First-principles data

At the r2SCAN+rVV10 level, La2SnBi6 in C2/m shows an atomic volume of 31.9 Å³/atom.
According to DFT (r2SCAN), Hf2FeCoIr2Al2 in P-4m2 has an atomic volume of 14.7 Å³/atom.
At the DFT (r2SCAN) level, Mg2PSe in Cm shows an atomic volume of 24.2 Å³/atom.
At the DFT (r2SCAN) level, DyIrGe2 in Immm shows an atomic volume of 18.8 Å³/atom.
At the DFT (r2SCAN) level, Zr8Co2Pd in C2/m shows an atomic volume of 20.1 Å³/atom.
According to DFT (r2SCAN), CuAu5Al in Cmcm has an atomic volume of 16.9 Å³/atom.
According to DFT (r2SCAN), Zr2Rh5Ir in Pbam has an atomic volume of 15.2 Å³/atom.
According to r2SCAN+rVV10, CaCd5Cl12 in C2/m has an atomic volume of 25.1 Å³/atom.
At the DFT (r2SCAN) level, La3ZnAlS7 in P63 shows an atomic volume of 23.3 Å³/atom.
According to DFT (r2SCAN), Cd4ZnF10 in R-3m has an atomic volume of 12.5 Å³/atom.
According to DFT (r2SCAN), SrIn2Si2O8 in P21/c has an atomic volume of 15.1 Å³/atom.
According to DFT (r2SCAN), V6MoRh in Cmmm has an atomic volume of 13.5 Å³/atom.
At the DFT (r2SCAN) level, Ni4Rh3 in I4/mmm shows an atomic volume of 12.2 Å³/atom.
According to DFT (r2SCAN), La2Cu3Zn4Al in P-4m2 has an atomic volume of 18.6 Å³/atom.
At the DFT (r2SCAN) level, Ti4Cr2Ga3C3 in C2/c shows an atomic volume of 12.7 Å³/atom.
At the DFT (r2SCAN) level, Sr2TaPt7P3 in I-4m2 shows an atomic volume of 17.8 Å³/atom.
According to DFT (r2SCAN), AuTaS3 in Pnma has an atomic volume of 21.9 Å³/atom.
According to DFT (r2SCAN), V2O5 in Pbam has an atomic volume of 13.7 Å³/atom. In the lab, V2O5 (Pmmn) shows a volume of 12.91 Å³/atom (diffraction).
According to r2SCAN+U, Mn3Si3O10 in C2/c has an atomic volume of 11.8 Å³/atom.
According to DFT (r2SCAN), Ba3Ag9Au2 in Immm has an atomic volume of 24.2 Å³/atom.
At the DFT (r2SCAN) level, HfTiNb2C4 in P2/m shows an atomic volume of 11.3 Å³/atom.
At the r2SCAN+U+rVV10 level, Rb3TlV2Cl9 in C2/m shows an atomic volume of 28.7 Å³/atom.
At the DFT (r2SCAN) level, La2MnPt3Sb4 in P-4m2 shows an atomic volume of 23.2 Å³/atom.
According to r2SCAN+rVV10, Li3GdI2Br4 in C2 has an atomic volume of 28.3 Å³/atom.
At the DFT (r2SCAN) level, CaYP7O20 in C2/c shows an atomic volume of 15.1 Å³/atom.
At the r2SCAN+rVV10 level, Cr2TaS6 in C2/m shows an atomic volume of 19.1 Å³/atom.
At the DFT (r2SCAN) level, Mn2PdAl3 in P4/mmm shows an atomic volume of 14.0 Å³/atom.
At the DFT (r2SCAN) level, Tl2MgRh3F12 in R-3m shows an atomic volume of 15.8 Å³/atom.
At the DFT (r2SCAN) level, Sc5CoNi4 in P4/mmm shows an atomic volume of 15.6 Å³/atom.
At the DFT (r2SCAN) level, Zr2Co3Sn in P63/mmc shows an atomic volume of 16.1 Å³/atom.
According to DFT (r2SCAN), Y12InAl7 in I4/mcm has an atomic volume of 26.8 Å³/atom.
At the r2SCAN+rVV10 level, Na3PaHf2Te6 in P-1 shows an atomic volume of 28.6 Å³/atom.